Simulation summary

PET-MAD-S 1.6 (machine-learned potential) predicts that TaSiC₂ [P3m1] has a formation energy per atom of -0.11 eV atom⁻¹.

When AlCu (body-centered orthorhombic) is measured, the density is 5.13 g/cm³. PBE predicts that AlCu [P4/nmm] has a volumetric mass density of 5.406 g/cm3, a mean nearest-neighbour distance of 2.563 Å, a length of lattice vector a of 2.869 Å, a c of 6.759 Å and a mean Al-site bond distance (CN = 12) of 2.774 Å.

SevenNet-0 (machine-learned potential) predicts that ordered In₀.₅Ga₀.₅SnO₃ [R3] (remark: without LO-TO splitting) has a highest phonon wavenumber at q = 0 (without LO–TO splitting) of 603 cm-1.

PBEsol+SOC gives thallium monoselenide [P6₃/mmc] an electronic density of states near the Fermi level (within about 0.2 eV) of 0.513 states/eV per atom and a Fermi velocity averaged over the Fermi surface of 5.460 10⁵ m/s.

PBE gives cupric oxide [P6₃mc] a frequency of the lowest Γ-point optical mode (negative values denote imaginary frequencies) of 74.81 cm-1.

LAK predicts that Ru₃RhAl₄ [P4/mmm] (P4/mmm ordered phase, 33% dissimilar pairs) (remark: doubtful: it includes the strain energy of another functional's geometry) has an energy relative to the ordered Im3̄m structure of -1.021 meV per atom.

r2SCAN gives BePdF₆ [R3̄] (under biaxial strain of -2.4% in the (0001) plane) a theoretical lowest direct bandgap of 1.909 eV.

MACE-MPA-0 (machine-learned potential) gives Ni₂Cu₃ [C2/m] (under biaxial strain of +1% in the (001) plane) a V/N of 11.6 Å³ per atom.

PET-OMat-S (machine-learned potential) gives InGaPAs [R3m] (+1% biaxial strain in the (0001) plane) a V/N of 25.6 Å³ per atom.

Measurements on ZrTiSe4 (P2/m) find a volume of 23.13 Å³/atom (diffraction). r2SCAN predicts that ZrTiSe4 [R-3m] has a V/N of 21.1 Å³ per atom.

Measurements on unstrained HfS2 (CdI2 type, P-3m1) find an electronic permittivity of 6.2 (in the basal plane, 298 K, infrared reflectance). Measurements on unstrained HfS2 (P-3m1) find a refractive index of 2.49. PBE+D3(BJ) gives 1T-HfS2 [P-3m1] (-2% uniaxial strain along [1-100]) a frequency of the lowest Γ-point optical mode (negative values denote imaginary frequencies) of 151.1 cm-1, an ε∞ (isotropic average) of 9.338 and a n_avg (long-wavelength limit, mean over directions) of 3.056.

Measurements on unstrained GaP (F-43m) find a volume of 20.24 Å³/atom (diffraction). MACE-MPA-0+D3(BJ) (machine-learned potential) gives gallium phosphide [R3̄m] (under biaxial strain of -1% in the (112̄0) plane) a V/N of 19.8 Å³ per atom.

PBE predicts that ordered CdSe₀.₅Te₀.₅ [P6̄m2] (at 6 gigapascals) has a V/N of 24.0 Å³ per atom.

PBEsol gives NiAuSn₈ [C222] (under biaxial strain of +1.2% in the (100) plane) a length of lattice vector a of 6.352 Å, a b of 11.56 Å, a c of 6.505 Å, a volumetric mass density of 8.377 g/cm3, a mean nearest-neighbour distance of 2.723 Å and a shortest center-to-vertex distance in the Ni coordination polyhedron of 2.696 Å.

SevenNet-0 (machine-learned potential) gives Mn₂Fe₂CoNi₃ [P4mm] (at 5 gigapascals) a V/N of 10.5 Å³ per atom.

PBE predicts that cubic strontium titanate (remark: doubtful) has a frequency of the lowest Γ-point optical mode (negative values denote imaginary frequencies) of -119.2 cm-1.

PBEsol predicts that a 2D slab of ordered W₀.₅Mo₀.₅Se₁.₅Te₀.₅ has a length of lattice vector a of 3.325 Å, a b of 5.752 Å, a mean nearest-neighbour distance of 2.551 Å and a separation of the outermost nuclei along the surface normal of 3.550 Å.

PBEsol gives MgPbBi₂ [P4/mmm] (+2.4% (001) biaxial strain, out-of-plane dimension fixed) an electronic density of states near the Fermi level (within about 0.2 eV) of 0.510 states/eV per atom, a Fermi velocity averaged over the Fermi surface of 8.766 10⁵ m/s and a ⟨σ∥⟩ (tension positive) of 2.154 GPa.

PBE+D3(BJ)-ATM gives KSrCO₃F [P6̄m2] (remark: without LO-TO splitting) a highest phonon wavenumber at q = 0 (without LO–TO splitting) of 1406 cm-1.

r2SCAN+rVV10 gives HfSn₃O₈ [C2/m] (under biaxial strain of +0.8% in the (001) plane) a theoretical lowest direct bandgap of 2.558 eV.

PBEsol+U gives FePI [Pmn21] (+2% uniaxial strain along [010], other dimensions held) a theoretical lowest direct bandgap of 0.942 eV.

PBE gives MoAl₂ [Fm3̄m] a formation energy per atom of 0.44 eV atom⁻¹.

optB88-vdW gives YAl₂N₃ [P3̄m1] (remark: doubtful: it includes the strain energy of another functional's geometry) a formation energy per atom of -1.42 eV atom⁻¹.

PBEsol predicts that ordered Mg₀.₅Zn₀.₅O [R3̄m] (remark: without LO-TO splitting) has a highest phonon wavenumber at q = 0 (without LO–TO splitting) of 535 cm-1.

PET-OMat-S (machine-learned potential) gives La2NiGeO6 [P4/mmm] a frequency of the lowest Γ-point optical mode (negative values denote imaginary frequencies) of 37.38 cm-1.

Experimentally, Sn3PO4F3 (R3) has an optical gap of 4.31 eV (at room temperature, by diffuse reflectance, on a powder). HSE06@PBE gives Sn3PO4F3 [R3] (-0.5% biaxial strain in the (0001) plane) a theoretical band gap Eg of 4.86 eV.

PBE predicts that rocksalt magnesium telluride has an ε∞ (isotropic average) of 8.877.

PBE predicts that ZrNbO₂ [P6̄] has a V/N of 12.4 Å³ per atom.

PET-OMat-S (machine-learned potential) gives HfRu₂IrO₈ [C2/m] a V/N of 11.3 Å³ per atom.

LDA+U gives VTeF₂ [P4/mmm] (constrained to the TaTeF₂ lattice) a theoretical band gap Eg of 0.00 eV.

PBE predicts that CdZnSnO₄ [Pmc2₁] (at 8 gigapascals) (remark: doubtful) has a directional harmonic mean hole mass ⟨1/mh*⟩⁻¹ of 3.402 m₀.

In the lab, Li8SnO6 (R-3) shows a volume of 8.77 Å³/atom (diffraction). PBEsol gives octalithium stannate [R3̄] a V/N of 8.8 Å³ per atom.